MoS₄Se₂W₂ [#8], 2D form, 1-layer-thick film by PBE -> IP 5.6 eV
In2Ga2Se3S, sheet by PBEsol (remark: doubtful) -> IP 6.0 eV
WC-type tantalum monoarsenide, (112̄0) face, 6.8 Å thick by PBE -> IP 4.5 eV
Ta3N5 [Cmcm], (001) surface, 15.4 Å film by optB88-vdW -> IP 4.8 eV [expt.: Ta3N5 (orthorhombic, Cmcm): ionisation energy = 6.2 eV (nanostructure, UPS)]
GeO₄Si [#7], (0 1 0) face, 21.2 Å thick by PBEsol -> IP 8.0 eV
MoS₈W₃, 2D form by HSE06 -> IP 6.1 eV
MoS₄W, 2D form by optB86b-vdW -> IP 6.0 eV
scheelite-type strontium molybdate(VI) [#88], (0 0 1) face, 6.1 Å thick by r2SCAN -> IP 7.3 eV